First-principles data

CoCO3 (space group R-3c, rhombohedral) by PET-OMATPES (a learned potential that was trained on r²SCAN), at its own relaxed structure and not DFT's -> mean atomic volume 9.3 Å³ per atom [measured: volume = 9.39 Å³/atom (diffraction)]
MnP-type NiSi by HSE06+D3 -> mean atomic volume 11.3 Å³ per atom [measured: volume = 12.10 Å³/atom (diffraction)]
Sr2ZnSn2OS6 (space group P-421m) by vdW-DF3-opt2 -> mean atomic volume 24.5 Å³ per atom
Ag2GeS3 (space group Cmc2_1, orthorhombic) by optB86b-vdW -> mean atomic volume 22.3 Å³ per atom [measured: volume = 22.06 Å³/atom (diffraction)]
Zn3In2S6 (space group P3m1) by r²SCAN0 -> mean atomic volume 21.4 Å³ per atom [measured: volume = 22.29 Å³/atom (diffraction)]
rutile-type CrO2 by BEEF-vdW -> mean atomic volume 9.8 Å³ per atom [measured: volume = 9.50 Å³/atom (diffraction)]
Ta3N5 (space group Cmcm, orthorhombic) by r²SCAN -> mean atomic volume 12.8 Å³ per atom [measured: volume = 12.73 Å³/atom (diffraction)]
Ba(IO3)2·H2O (space group C2/c, monoclinic) by rev-vdW-DF2 -> mean atomic volume 14.8 Å³ per atom [measured: volume = 14.91 Å³/atom (diffraction)]